Calculated properties

Task: estimate the GGA-PBE result for Cs2HgTe2 in I4/mmm (no spin).
Answer: average volume per atom 59.1 Å³ per atom

Task: estimate the GGA-PBEsol result for BaF6Li2Pb in I4mm, #107.
Answer: mass per unit volume 6.37 g/cm³

Task: estimate the r2SCAN+U+rVV10 result for AgMnF4 in C2/m.
Answer: mass per unit volume 4.72 g/cm³ and E_compound − E_competing phases 40 meV per atom

Task: estimate the r2SCAN+rVV10 result for As2CuLi5 in Pmma, #51.
Answer: mass per unit volume 3.39 g/cm³, E_compound − E_competing phases 13 meV per atom and cohesive energy per atom 2.98 eV/atom

Q: What does r²SCAN give for B2FeMoNb in Cmmm, #65?
A: The bulk modulus B0 is 272 GPa.

Task: estimate the r²SCAN result for MnS2Zn in P-4m2, #115.
Answer: ΔHf -1.04 eV/atom

Task: estimate the r²SCAN result for CeCs2F6 in Fm-3m, #225.
Answer: average volume per atom 23.1 Å³ per atom

Q: What does r²SCAN give for B4GeScV2 in P3m1, #156?
A: The net magnetization is 0.00 μ_B/atom.

Task: estimate the r2SCAN+U result for MnNiO6U in P312, #149.
Answer: average volume per atom 11.0 Å³ per atom

Q: What does r²SCAN give for CaLa2Cu2O6 in I4mm?
A: The average volume per atom is 13.1 Å³ per atom.

Q: What does G₀W₀@r2SCAN, before the exciton give for hexagonal perovskite Ba5Nb4O15?
A: The calculated fundamental gap from G0W0 without electron–hole interaction is 4.50 eV.

Task: estimate the r2SCAN+rVV10 result for BeCl5Rb3 in Fm-3m, #225.
Answer: bulk modulus B0 16 GPa

Task: estimate the r²SCAN result for Fe4O9Ta2 in C2, #5.
Answer: net magnetization 0.00 μ_B/atom

Q: What does r2SCAN+rVV10 give for γ-platinic iodide?
A: The average volume per atom is 35.8 Å³ per atom.
In experiments on PtI4 (Pbca), the volume is 34.80 Å³/atom (diffraction).

Task: estimate the GGA-PBE result for CaMgPd in P-62m.
Answer: mass per unit volume 4.16 g/cm³, E_compound − E_competing phases 8 meV per atom, cohesive energy per atom 2.98 eV/atom and DOS(EF) 0.39 per eV per atom

Task: estimate the r²SCAN result for Gd2O6W in Ccce, #68.
Answer: average volume per atom 13.4 Å³ per atom